First-principles data

| compound | symmetry | system | measured | theory | remark | result |
|---|---|---|---|---|---|---|
| Na4CuPdF8 | P-1 | (001) biaxial strain, ε = -1.2% | - | DFT-HSE06 | - | magnetic moment per atom 0.07 μB/atom |
| α-Ge | - | - | highest zone-centre phonon = 301 cm⁻¹ (Raman spectroscopy) | DFT (LDA) | without LO-TO splitting | top zone-centre optical mode 292 cm-1 |
| SnC2O6 | C222 | - | - | DFT-r2SCAN | - | computed E_g (direct) 2.893 eV |
| Cs4MnNi3F12 | R-3m | - | - | DFT-PBE | - | magnetic moment per atom 0.55 μB/atom |
| Bi2O2Se | I4/mmm | - | - | DFT (LDA) | - | lowest Γ-point phonon frequency excluding acoustic modes (imaginary reported as negative) 59.93 cm-1 |
| Ti2Ni2GeSi3 | Pm | (001) biaxial strain, ε = +1% | - | DFT-PBE | - | a-axis length 5.970 Å; length of lattice vector b 2.933 Å; c 6.519 Å; density ρ 5.382 g cm⁻³; average nearest-neighbour interatomic distance 2.425 Å; shortest center-to-vertex distance in the Ti coordination polyhedron 2.586 Å |
| Mg2CdZnO4 | Pm | - | - | AM05 | - | CBM effective mass 0.24 m0 |
| VNbS4 | - | 2D slab, ε_biax = +1% in plane | - | DFT (LDA) | - | vacuum work function 6.28 eV |